First-principles data

When hexagonal Y3AlN2 (P6_3/mmc, No. 194) is calculated with DFT-r2SCAN, the shear modulus G is 73 GPa and the Young modulus is 180 GPa.
Measurements on NbTe2 (C2/m) find a density of 7.62 g/cm³. We ran optB86b-vdW on monoclinic NbTe2 (C2/m) and found that its theoretical density is 7.36 g cm⁻³, its E_compound − E_competing phases is -52 meV/atom and its density of states at the Fermi level is 0.40 per eV per atom.
We ran DFT-r2SCAN on NpZnGe2 (P4/mmm) and found that its formation energy from the elements is -0.35 eV/atom.
We ran DFT-r2SCAN on the monoclinic PbSi7N10 (001) surface (Pc, No. 7) (remark: may be polar) and found that its surface energy is 2.21 J/m2.
We ran DFT-r2SCAN on hexagonal MnRhAs (P-62m, No. 189) and found that its formation energy from the elements is -0.52 eV/atom.
When cubic Er6Cu16Al7 (Fm-3m, No. 225) is calculated with DFT-r2SCAN, the bulk elastic modulus is 106 GPa.
When the tetragonal Rb2HgSnTe4 (110) surface (I-42m, No. 121) is calculated with r2SCAN+rVV10, the ionization potential (IP) is 3.40 eV.
In the lab, ZnGeN2 (Pna21) shows a band gap of 3.42 eV (powder) and a band gap of 3.2 eV (powder, diffuse reflectance at room temperature). When orthorhombic zinc germanium nitride (Pna2_1, No. 33) is calculated with DFT-HSE06, the calculated smallest valence-to-conduction band separation at the same k-point is 3.21 eV and the calculated Eg^SOC is 3.21 eV.
We ran r2SCAN+rVV10 on monoclinic Sr2LaGa11O20 (Cm, No. 8) and found that its shear modulus G is 54 GPa and its Young modulus is 141 GPa.
We ran DFT-r2SCAN on orthorhombic NbCoGe (Pnma, No. 62) and found that its theoretical density is 8.89 g cm⁻³, its E_compound − E_competing phases is 93 meV/atom, its E_coh is 5.43 eV/atom and its density of states at the Fermi level is 0.32 per eV per atom.
We ran first-order quasi-harmonic phonons in HSE06 (with r2SCAN's k-mesh correction) on monoclinic Bi2W3O10(TeO3)2 (C2/c, No. 15) and found that its quasi-harmonic atomic volume at 300 K (HSE06) is 14.29 Å³ per atom and its fraction of the positive contribution to thermal expansion canceled by modes with negative Grüneisen parameters at 300 K (HSE06) is 7 %.
We ran DFT-PBEsol on orthorhombic Ti3IrN (Imma, No. 74) and found that its bulk elastic modulus is 217 GPa.
When Chevrel phase ErMo6S8 is calculated with DFT-r2SCAN, the volume is 18.1 Å³ per atom.
When the orthorhombic Ca3Cu4 (010) surface (Immm, No. 71) is calculated with DFT-r2SCAN, the surface energy is 0.48 J/m2.
When triclinic Li3Cu8 (P-1, No. 2) is calculated with RPBE (remark: −1.34 eV and −0.86 eV on other faces), the OH adsorption energy using the revised PBE functional of Hammer, Hansen and Nørskov is -0.55 eV.
When a neutral vacancy on the Zn sublattice (V_Zn) in rhombohedral ordered ZnTe0.25Se0.75 (R3m, No. 160) is calculated with r2SCAN+rVV10, the vacancy-induced change in total magnetic moment is 0.00 μ_B.
We ran r2SCAN+rVV10 on the orthorhombic Pb5Bi3 (102) surface (Amm2, No. 38) and found that its surface energy is 0.46 J/m2.
We ran DFT-r2SCAN on Ba3Ni2O6 (I4/mmm) and found that its bulk elastic modulus is 104 GPa.
We ran r2SCAN+rVV10 on ilmenite magnesium metastannate and found that its bulk elastic modulus is 164 GPa.
When trigonal ordered Mg0.5Zn0.5Se0.5S0.5 (P3m1, No. 156) is calculated with DFT-r2SCAN (remark: no self-trapped carrier was found), the STH binding energy is 0.00 eV.
We ran DFT-r2SCAN on the H-type lanthanum disilicate (010) surface and found that its surface energy is 0.81 J/m2.
We ran r2SCAN+rVV10 on tetragonal La2InBi4 (P-4m2, No. 115) and found that its Wulff shape elongation is 1.01, its flatness of the Wulff polyhedron is 1, its area-weighted mean surface energy from the Wulff construction is 0.73 J/m2, its formation energy ΔEf for a 5 nm crystallite is -0.565 eV/atom and its sphericity Ψ of the equilibrium particle shape is 0.97.
When monoclinic Ti47ReIn16 (Cm, No. 8) is calculated with DFT-PBEsol, the bulk elastic modulus is 120 GPa.
We ran DFT-r2SCAN on a neutral vacancy on the O sublattice (V_O) in monoclinic Zn3Ta2O8 (C2/c, No. 15) (O-rich growth conditions) and found that its E_form is 5.16 eV.
We ran DFT-r2SCAN on monoclinic La3AgSn3 (C2/m, No. 12) and found that its shear modulus G is 34 GPa and its Young modulus is 85 GPa.
We ran DFT-r2SCAN on the (100) surface of CaPt2Zn4 (P42/mnm) and found that its surface energy is 1.06 J/m2.
We ran DFT-r2SCAN on MgMnO3 ilmenite and found that its theoretical density is 4.39 g cm⁻³, its E_compound − E_competing phases is -6 meV/atom and its E_coh is 5.15 eV/atom.
We ran DFT-r2SCAN on tetragonal Sr3Ti3O8 (P4/mmm, No. 123) and found that its theoretical density is 4.98 g cm⁻³, its E_compound − E_competing phases is 31 meV/atom, its E_coh is 6.30 eV/atom and its density of states at the Fermi level is 0.19 per eV per atom.
When the triclinic Pb2Se5 (-111) surface (P1, No. 1) is calculated with r2SCAN+rVV10 (remark: perhaps lowered by a distortion), the surface energy is 0.34 J/m2.
We ran band alignment (HSE06, as a correction to r2SCAN+rVV10) on the (101) facet of orthorhombic CoC2N4H2 (cobalt hydrogencyanamide) (Pnnm, No. 58) (remark: the crystal distorts in a learned potential) and found that its HSE06 min(CBO, VBO) vs. InP is 0.34 eV, its hole barrier height Φh from InP (HSE06, most stable facet) is 0.34 eV and its electron injection barrier from InP at the most stable face (HSE06) is 1.49 eV.
When cubic Y2Mn2O7 (Fd-3m, No. 227) is calculated with r2SCAN+rVV10, by a search for non-collinear orders, the M_tot (noncollinear) is 6.00 μB per formula unit.
We ran DFT-r2SCAN on the orthorhombic MgFeIr (101) surface (Imma, No. 74) and found that its surface energy is 1.61 J/m2.